PBEsol predicts that a neutral Ga interstitial in In5GaS8 in I-4 (28-atom cell, from the pure elements) has an E_form of 0.70 eV. HSE12s gives the neutral Cl vacancy (V_Cl) in a sheet of LaH2Cl (periodic cell with 72 atoms) (remark: doubtful) an ionization potential of 4.55 eV. SevenNet-l3i5 (machine-learned potential) gives the neutral Nb vacancy (V_Nb) (site 4 of 5) in monoclinic Ta2Nb9 in #12 (33-site supercell, μ_Nb at the Nb-rich limit) an E_form of 2.74 eV. r2SCAN predicts that hexagonal CrRu3 (11-20) in #187 (thickness t = 8.0 Å) has a density of states N(E) averaged over approximately EF ± 0.2 eV of 1.059 states/eV per atom. HSE06 predicts that a neutral Pd interstitial in Cs2PdAuO4 in Amm2 (32-atom cell) has a density of states N(E) averaged over approximately EF ± 0.4 eV of 0.261 states/eV per atom. HSE06 gives tetragonal HfPdCu in #107 a calculated Eg of 0.00 eV. AM05 gives the (001) surface of Rb2PdH2 in I4/mmm (6.3 Å film) a specific surface energy of 0.09 J m-2. r2SCAN gives a Si substitutional on Ga (Si_Ga) in cubic Ir2ZnGa in #225 (substituted fraction x = 1/8) a density of states N(E) averaged over approximately EF ± 0.4 eV of 0.244 states/eV per atom. PBEsol predicts that tetragonal Mn2FeAl3 in #123 has a magnetization M of 0.69 μB per atom. PBEsol gives rhombohedral Ir2CuAl4 (10-11) in #166 (thickness t = 10.8 Å) a density of states N(E) averaged over approximately EF ± 0.2 eV of 0.394 states/eV per atom. HSEsol gives orthorhombic ordered Ge0.125Si0.875 in #51 a calculated largest Eg near the Fermi energy of 1.005 eV and a calculated highest occupied to lowest unoccupied eigenvalue gap of 1.005 eV. PBEsol+U gives hexagonal Tb2O3 (0001) (thickness t = 5.8 Å) a magnetization M of 2.40 μB per atom. WC predicts that tetragonal InP (001) in #136 (thickness t = 18.7 Å) has an ionization potential of 5.07 eV. In experiments on InP (F-43m), the ionisation energy is 5.7 eV (sum of gap and electron affinity). HSE06 gives hexagonal Nb2CN (11-20) in #187 (thickness t = 7.5 Å) a density of states N(E) averaged over approximately EF ± 0.2 eV of 0.431 states/eV per atom. HSE06 predicts that a neutral Se vacancy (site 2 of 2) in Zn6S3Se2Te in P3m1 (36-atom cell) has a calculated largest Eg near the Fermi energy of 1.186 eV and a calculated highest occupied to lowest unoccupied eigenvalue gap of 1.186 eV. PBEsol+U predicts that orthorhombic BaLuAgS3 in #63 has a me* of 0.64 m_0. PBEsol predicts that a neutral Cu-on-Ru antisite (Cu_Ru) in tetragonal Ru2NiCu in #123 (36-atom cell, μi = μi(pure element)) has an E_form of -0.47 eV. r2SCAN+D3(BJ) predicts that a Te substitutional on Se (Te_Se) (site 2 of 4) in trigonal ordered In0.375Ga0.625Se0.5S0.5 in #156 (substituted fraction x = 1/12) has a cell length a of 3.770 Å, a mean dopant-site bond length (CN = 3) of 2.758 Å and a relative variation of the volume per atom of 1.147 %. HSE06 predicts that rhombohedral BaTiO3 in R3m has a c11 of 256.2 GPa, a c12 of 68.32 GPa, a c13 of 25.68 GPa, a c33 of 231.2 GPa and a c44 of 36.18 GPa. LC-ωPBE gives the neutral Se vacancy (V_Se) (site 1 of 7) in monoclinic ordered Pb3SnSe3.5Te0.5 in #6 (periodic cell with 32 atoms) a calculated largest Eg near the Fermi energy of 4.724 eV and a calculated highest occupied to lowest unoccupied eigenvalue gap of 4.724 eV. r2SCAN gives a 2D sheet of monoclinic ordered Sn0.75Ge0.25S0.25Se1.75 in #8 (1L nanosheet) (remark: doubtful: it includes the strain energy of another functional's geometry) a formation enthalpy of -0.34 eV/atom. MACE-MPA-0 (machine-learned potential) predicts that CdMg4O5 in I-4 has a c44 of 63.33 GPa, an ω_max(Γ) of the simulation cell of 494.5 1/cm, a Hill-averaged Poisson ratio of 0.320, a longitudinal wave velocity of the polycrystalline aggregate of 6.415 km s⁻¹, a transverse sound velocity vt of the polycrystalline aggregate of 3.304 km s⁻¹ and a ΘD (elastic) of 468.2 K. SevenNet-0 (machine-learned potential) predicts that orthorhombic Sc2Cu2Sn (110) in #65 (thickness t = 7.9 Å) has a specific surface energy of 1.25 J m-2. r2SCAN+SOC predicts that tetragonal TaPd (110) in #129 (thickness t = 11.6 Å) (remark: doubtful: it includes the strain energy of another functional's geometry) has a specific surface energy of 2.27 J m-2. HLE16 gives a S substitutional on P (S_P) (site 1 of 4) in rhombohedral ordered AlP0.8Sb0.2 in #160 (substituted fraction x = 1/12) a calculated largest Eg near the Fermi energy of 0.973 eV and a calculated highest occupied to lowest unoccupied eigenvalue gap of 0.000 eV. r2SCAN predicts that rhombohedral LaBiO3 (10-11) in #148 (thickness t = 10.2 Å) has an E_vac − E_CBM of 2.75 eV. PET-MAD-S 1.6 (machine-learned potential) predicts that β-TiCu4 (100) (thickness t = 6.7 Å) has a specific surface energy of 1.95 J m-2. PBEsol predicts that rhombohedral CuFeSb in #160 has a magnetization M of 0.70 μB per atom. In the lab, CuFeSb (P4/nmm) shows a saturation moment per atom of 0.5667 μB (polycrystal, 2 K, SQUID magnetometry). r2SCAN+rVV10 predicts that monoclinic LaMnOTe2 in #12 (remark: not the ground state) has a density of states N(E) averaged over approximately EF ± 0.4 eV of 0.207 states/eV per atom and a highest spin magnetic moment among all atomic sites of 4.159 μ_B. PBEsol gives antifluorite K2Po (111) (thickness t = 9.6 Å) an E_vac − E_CBM of 1.83 eV. PET-OMat-S (machine-learned potential) gives monoclinic BaPtAuBiSb in #11 an average volume per atom of 27.1 A^3/atom. r2SCAN predicts that orthorhombic HfMnSi in #62 has a density of states N(E) averaged over approximately EF ± 0.4 eV of 0.681 states/eV per atom, a spin polarization P close to the Fermi level of -9.45 % and a highest spin magnetic moment among all atomic sites of 2.607 μ_B.